HSE06@PBE gives trigonal ordered In0.75Ga0.25Se0.75S0.25 (P3m1) (+1.6% biaxial strain in the (0001) plane, other dimensions held) a calculated band gap of 0.8 eV.
GGA-PBE predicts that tetragonal Sr2TiRuO6 (P4/mmm) (-1.5% biaxial strain in the (001) plane) has a calculated band gap of 0.0 eV.
HSE06@PBE gives SiO2 (Cc) (-3% uniaxial strain along [100]) a calculated band gap of 7.4 eV. As measured, unstrained SiO2 (amorphous, fused silica) has a band gap of 9.0 eV (298 K).
HSE06@PBE predicts that monoclinic ordered Mg2Cd0.5Zn0.5As2 (Pm) (-1.5% biaxial strain in the (100) plane) has a calculated band gap of 0.9 eV.
r²SCAN gives tetragonal CaCuO2 (P4/mmm) (+1.2% biaxial strain in the (001) plane) a calculated band gap of 0.0 eV. Measurements on unstrained CaCuO2 (P4/mmm) find a band gap of 1.5 eV.
GW (G₀W₀@PBE) gives trigonal Li2HfN2 (P-3m1) a calculated band gap of 2.7 eV.
HSE06@PBE gives rhombohedral GaAlO3 (R-3) (-1.6% biaxial strain in the (0001) plane) a calculated band gap of 5.8 eV. In experiments on GaAlO3 (alloy, R-3c), the band gap is 6.45 eV (film, XPS energy-loss onset).
HSE06@PBE predicts that Ba3BAsO3 (P63/mmc) has a calculated band gap of 2.3 eV.
HSE06@PBE gives HgZn3Se2Te2 (Pmm2) (-1% biaxial strain in the (001) plane) a calculated band gap of 1.1 eV.
revPBE predicts that AlBNP (Cm) (+0.5% uniaxial strain along [001]) has a calculated band gap of 0.0 eV.
HSE06@PBE gives SiGe (Cm) (+1.5% uniaxial strain along [100]) (remark: doubtful: the step to a band edge, which was taken from another method's bands, may not hold here) a calculated band gap of 0.8 eV. Experimentally, Si0.5Ge0.5 (alloy, amorphous) has an optical gap of 1.43 eV (film, hydrogenated a-Si,Ge:H, about 50 at.% Ge, magnetron sputtered, Tauc plot).
RPBE predicts that Cs3NbAl2C3 (P-62m) (+4.5% shear strain between [1-100] and [11-20]) (remark: doubtful: so small a gap may close between the k-points) has a calculated band gap of 0.0 eV.